Simulation summary

| Crystal | Symmetry | System | Theory | Remark | Result | measured |
|---|---|---|---|---|---|---|
| cubic Cu₃Pt | Pm-3m | - | PW91 | - | volume per atom 13.1 Å³ per atom | - |
| trigonal CdHgS₂ | P3m1 | P3m1 configuration, 17% heteroatomic pairs | HSE06 hybrid DFT | - | computed band gap 1.08 eV | - |
| rhombohedral AgAl₂Cu | R3m | - | GGA-PBE | - | cell length a 2.886 angstrom; c-axis length 25.94 angstrom; crystal density 6.001 g/cm^3; average distance from each atom to its closest neighbor 2.661 angstrom | - |
| α-Ti | P63/mmc | - | GFN1-xTB (tight binding) | without LO-TO splitting | highest phonon wavenumber at q = 0 (without LO–TO splitting) 307 cm^-1 | - |
| tetragonal Bi₂MnSr | I-4m2 | under uniaxial strain of +2.25% in the [110] direction, other dimensions fixed | GGA-PBE | - | highest spin magnetic moment among all atomic sites 4.497 μ_B | unstrained Bi2MnSr (I4/mmm): ordered moment = 3.75 μB (single crystal, for Mn, 10 K, single-crystal neutron diffraction) |
| fcc aluminum | - | - | PET-OMAD-S (machine-learned potential) | - | isotropic aggregate VP 6.884 km s⁻¹; speed of sound (shear waves, polycrystal) 3.668 km s⁻¹; elastic-constant Debye temperature TD 482.4 K | longitudinal speed of sound = 6374 m/s, or 6.374 km/s (isotropic, derived from tabulated elastic moduli), transverse speed of sound = 3040 m/s (298 K, rolled), Debye temperature = 394 K (moderate-temperature value) |
| monoclinic GeN₂OSi | Cm | +3% biaxial strain parallel to (001) | HSE06 hybrid DFT | - | computed direct band gap 4.505 eV | - |
| orthorhombic AsClGaLi | I2₁2₁2₁ | +2% biaxial strain parallel to (010) | HSE06@PBE | - | computed band gap 1.91 eV | - |
| tetragonal CaO₉Pb₂Zr₃ | P4mm | -0.5% biaxial strain parallel to (001) | PET-MAD-S 1.6 (machine-learned potential) | - | total energy per atom referenced to zero strain 0.503 meV per atom; average in-plane stress (tensile positive) -1.106 GPa | - |
| trigonal C₈GeSi₇ | P3m1 | - | SevenNet-0 (machine-learned potential) | - | volume per atom 10.7 Å³ per atom | - |
| epsilon-tantalum mononitride | P-62m | +1.5% biaxial strain parallel to (0001) | AM05 | - | volume per atom 11.4 Å³ per atom | unstrained TaN (P-62m): volume = 11.34 Å³/atom (diffraction) |
| trigonal CdMg₂O₄Zn | P3m1 | P3m1 configuration, 20% heteroatomic pairs | GGA-PBEsol | - | computed band gap 0.74 eV | - |